CdI2-type GeI2 in P-3m1 / rev-vdW-DF2 / lattice constant a: 4.244 Å / lattice constant c: 6.902 Å / density: 5.036 g/cm³ / mean distance to the nearest neighbour: 3.018 Å / mean spacing of the layers: 6.902 Å [lab value: a = 4.249 Å (CdI2 type)]
cubic ZrO2 in Fm-3m / GGA-PBEsol / lattice constant a: 5.064 Å / density: 6.302 g/cm³ / mean distance to the nearest neighbour: 2.193 Å / mean distance from Zr to its 8 nearest neighbours: 2.193 Å [lab value: a = 5.08 Å (fluorite), density = 5.9 g/cm³ (cubic, stabilised with CaO)]
MgYAg in P-62m / r²SCAN / lattice constant a: 7.707 Å / lattice constant c: 4.106 Å / density: 5.215 g/cm³ / mean distance to the nearest neighbour: 2.933 Å / shortest distance between two atoms: 2.789 Å [lab value: a = 7.661, c = 4.138 Å]
trigonal GaAlAs2 in #156 / r²SCAN / lattice constant a: 4.000 Å / lattice constant c: 6.589 Å / density: 4.483 g/cm³ / mean distance to the nearest neighbour: 2.454 Å / shortest distance between two atoms: 2.450 Å
rhombohedral carbon in #166, B on a lattice site (B_C) (site 2 of 2), 1 in 64 / r2SCAN+rVV10 / lattice constant a: 2.461 Å / mean distance from the doped site to its 3 nearest neighbours: 1.480 Å / change in volume per atom: 0.936 %
SnS2, As substituting for S in a sheet, 1 in 24 / GGA-PBE / lattice constant a: 3.701 Å / height between the outermost atoms: 3.249 Å / mean distance from the doped site to its 3 nearest neighbours: 2.749 Å / change in area per atom: 0.108 %
orthorhombic SnGeSi2O8 in #71, Ga substitutional on Sn (Ga_Sn), 1 in 4 / GGA-PBEsol / lattice constant a: 5.714 Å / lattice constant b: 6.132 Å / lattice constant c: 6.295 Å / mean distance from the doped site to its 6 nearest neighbours: 1.945 Å / change in volume per atom: -1.243 %
trigonal Hf2ZrS3Se3 in #156, As substitutional on S (As_S) (site 3 of 3), 1 in 12 / PBE+D3(BJ) / lattice constant a: 3.669 Å / lattice constant c: 17.59 Å / mean distance from the doped site to its 3 nearest neighbours: 2.678 Å / change in volume per atom: -0.807 %
trigonal Cd3SSe2 in #164, Ga substitutional on Cd (Ga_Cd) (next to 6 Se), 1 in 12 / GGA-PBE / lattice constant a: 3.979 Å / lattice constant c: 9.761 Å / mean distance from the doped site to its 6 nearest neighbours: 2.758 Å / change in volume per atom: -0.982 %
trigonal ScTiN2 in #156, S substitutional on N (S_N) (site 1 of 6), 16.7% S / GGA-PBEsol / lattice constant a: 3.121 Å / lattice constant c: 15.69 Å / mean distance from the doped site to its 6 nearest neighbours: 2.537 Å / change in volume per atom: 8.840 %
WMoB4 in R3m / GGA-PBEsol / lattice constant a: 3.001 Å / lattice constant c: 20.88 Å / density: 9.881 g/cm³ / mean distance to the nearest neighbour: 1.931 Å / shortest distance between two atoms: 1.734 Å
rhombohedral Zn2SSe in #160, Mg substitutional on Zn (Mg_Zn) (next to 3 S and 1 Se), 1 in 14 / r²SCAN / lattice constant a: 3.923 Å / lattice constant c: 19.22 Å / mean distance from the doped site to its 4 nearest neighbours: 2.483 Å / change in volume per atom: 1.082 %
α-quartz silicon dioxide / GGA-PBEsol / lattice constant a: 4.951 Å / lattice constant c: 5.452 Å / density: 2.587 g/cm³ / mean distance to the nearest neighbour: 1.630 Å / shortest distance between two atoms: 1.630 Å [lab value: a = 4.913, c = 5.404 Å (quartz (low, below 573 C)), density = 2.648 g/cm³ (α-quartz, calculated from cell)]
cubic ferrosoferric oxide in #227, Mn substitutional on Fe (Mn_Fe) (4-fold site), 1 in 12 / GGA-PBEsol (remark: not the ground state) / lattice constant a: 8.081 Å / mean distance from the doped site to its 4 nearest neighbours: 1.946 Å / change in volume per atom: 0.672 %
tetragonal CoAgAl2 in #123, Ge substitutional on Al (Ge_Al), under -2.4% of biaxial strain in the (001) plane (on the ordered crystal's own axes), 25% Ge / GGA-PBEsol / lattice constant a: 2.786 Å / lattice constant c: 7.149 Å / mean distance from the doped site to its 4 nearest neighbours: 2.424 Å / change in volume per atom: 2.821 %
SnPtSe4, nanosheet / GGA-PBEsol / lattice constant a: 3.754 Å / lattice constant b: 6.486 Å / mean distance to the nearest neighbour: 2.539 Å / height between the outermost atoms: 3.000 Å / mean distance from Se to its 3 nearest neighbours: 2.602 Å
In7AlP2As6 in Pm, Ge substituting for As (site 6 of 6), 8.33% Ge / GGA-PBE / lattice constant a: 8.585 Å / lattice constant b: 4.257 Å / lattice constant c: 12.25 Å / mean distance from the doped site to its 4 nearest neighbours: 2.655 Å / change in volume per atom: -0.059 %
orthorhombic CsNC in #38 / GGA-PBEsol / lattice constant a: 3.986 Å / lattice constant b: 5.749 Å / lattice constant c: 6.421 Å
SnSi3 in P3m1 / GGA-PBE / lattice constant a: 4.056 Å / lattice constant c: 6.728 Å / density: 3.517 g/cm³ / mean distance to the nearest neighbour: 2.438 Å / shortest distance between two atoms other than H: 2.377 Å
monoclinic titania in #5, Al substitutional on Ti (Al_Ti) (site 4 of 4), 12.5% Al / GGA-PBE / lattice constant a: 8.738 Å / lattice constant b: 13.63 Å / lattice constant c: 5.595 Å / mean distance from the doped site to its 4 nearest neighbours: 1.765 Å / change in volume per atom: 0.622 %
Mg2CdZnO4 in P3m1 / GGA-PBE / lattice constant a: 3.364 Å / lattice constant c: 21.83 Å
orthorhombic molybdenum nickel boride / LDA / lattice constant a: 3.148 Å / lattice constant b: 4.491 Å / lattice constant c: 7.003 Å / density: 9.131 g/cm³ / mean distance to the nearest neighbour: 2.062 Å / shortest distance between two atoms: 1.827 Å [lab value: a = 3.185, b = 4.56, c = 7.087 Å (powder XRD, on the paper's own axes), density = 8.4 g/cm³]
molybdenite (molybdenum(IV) sulfide) in #194, As substitutional on S (As_S), 1 in 16 / PBE+D3(BJ) / lattice constant a: 3.164 Å / lattice constant c: 11.90 Å / mean distance from the doped site to its 3 nearest neighbours: 2.526 Å / change in volume per atom: -0.405 %
silicon / GGA-PBE / lattice constant a: 5.475 Å / density: 2.273 g/cm³ / mean distance to the nearest neighbour: 2.371 Å / shortest distance between two atoms other than H: 2.371 Å [lab value: a = 5.43 Å (diamond, 300 K), density = 2.33 g/cm³ (cubic, 298 K)]
In2GaP3 in I-4m2, S substituting for P (next to 4 In), 1 in 15 / GGA-PBEsol / lattice constant a: 4.058 Å / lattice constant c: 17.30 Å / mean distance from the doped site to its 4 nearest neighbours: 2.607 Å / change in volume per atom: 0.960 %
cubic Al3InSb4 in #215, Sn substitutional on Sb (Sn_Sb), 1 in 16 / GGA-PBEsol / lattice constant a: 6.253 Å / mean distance from the doped site to its 4 nearest neighbours: 2.673 Å / change in volume per atom: 0.046 %
HfSnMoS6, Sb substitutional on Sn (Sb_Sn) in a sheet, 1 in 4 / GGA-PBEsol / lattice constant a: 6.235 Å / height between the outermost atoms: 2.839 Å / mean distance from the doped site to its 6 nearest neighbours: 2.582 Å / change in area per atom: -0.034 %
orthorhombic barium titanium oxide in #38, Cl substitutional on O (Cl_O) (next to 1 Ti), under +0.5% of biaxial strain in the (001) plane, 5.56% Cl / GGA-PBE / lattice constant a: 4.002 Å / lattice constant b: 5.837 Å / lattice constant c: 5.916 Å / mean distance from the doped site to its nearest neighbour: 2.426 Å / change in volume per atom: 1.185 %
NiGaS2Cl2, nanosheet / r²SCAN / lattice constant a: 3.342 Å / lattice constant b: 4.934 Å / mean distance to the nearest neighbour: 2.305 Å / height between the outermost atoms: 5.072 Å / mean distance from Cl to its 2 nearest neighbours: 2.336 Å
MgZn2O3 in R3, Cu substituting for Zn (site 2 of 2), 1 in 8 / r²SCAN / lattice constant a: 5.641 Å / lattice constant c: 15.45 Å / mean distance from the doped site to its 4 nearest neighbours: 1.981 Å / change in volume per atom: -0.140 %
2H-elemental silver / r²SCAN / lattice constant a: 2.888 Å / lattice constant c: 4.797 Å / density: 10.34 g/cm³ / mean distance to the nearest neighbour: 2.888 Å / shortest distance between two atoms: 2.888 Å [lab value: a = 2.93, c = 4.79 Å (diffraction); Ag (phase not stated): density = 10.5 g/cm³ (293 K, cubic)]
orthorhombic CuZnO2 in #51 / GGA-PBEsol / lattice constant a: 5.485 Å / lattice constant b: 5.498 Å / lattice constant c: 3.378 Å